Calculated properties

LDA predicts that BaSbO2Cl [#63] (remark: doubtful: it includes the strain energy of another functional's geometry) has a formation energy of -2.41 eV per atom.

HSE06 predicts that Hf2Ti2Ni4Si3Ge [#8] has a formation energy of -0.83 eV per atom.

GAM predicts that Cu4ZnHgSn2Se6Te2 [#8] (remark: doubtful: it includes the strain energy of another functional's geometry) has a formation energy of -0.14 eV per atom.

HSE06 predicts that La4Al2O [I4/mmm] has a formation energy of -1.03 eV per atom.

vdW-DF2 predicts that InGa6P7 [#146] (remark: doubtful: it includes the strain energy of another functional's geometry) has a formation energy of -0.34 eV per atom.

MS1 gives Ti5Pd [#123] (remark: doubtful: it includes the strain energy of another functional's geometry) a formation energy of -0.22 eV per atom.

HSE06 predicts that KLiTlSb [#160] has a formation energy of -0.43 eV per atom.

PET-OMat-S (machine-learned potential) predicts that Ta2Nb2As7P [#1] has a formation energy of -0.46 eV per atom.

HSE06 predicts that TiCo [#63] (remark: doubtful: it includes the strain energy of another functional's geometry) has a formation energy of -0.17 eV per atom. In the lab, TiCo (Pm-3m) shows a formation enthalpy of -82.6 kJ/mol (298 K, direct synthesis calorimetry).

MS0 gives Rb2MgHF3 [#71] (remark: doubtful: it includes the strain energy of another functional's geometry) a formation energy of -2.46 eV per atom.

PBEsol gives orthorhombic iron disilicide a formation energy of -0.56 eV per atom. In the lab, it shows a formation enthalpy of -81.9 kJ/mol.

MS-B86bl predicts that Ru3Ga [#194] has a formation energy of 0.07 eV per atom.

HSE06 gives CuAl2Se4 [#121] (remark: doubtful: it includes the strain energy of another functional's geometry) a formation energy of -0.72 eV per atom.

MACE-MPA-0+D3(BJ) (machine-learned potential) predicts that CdSnO3 (cadmium metastannate) [#62] has a formation energy of -1.66 eV per atom.

PBEsol gives Er2RuAu3Sn2 [P-4m2] a formation energy of -0.51 eV per atom.

HSE06 predicts that TaNbPd10Ag4 [#65] has a formation energy of -0.39 eV per atom.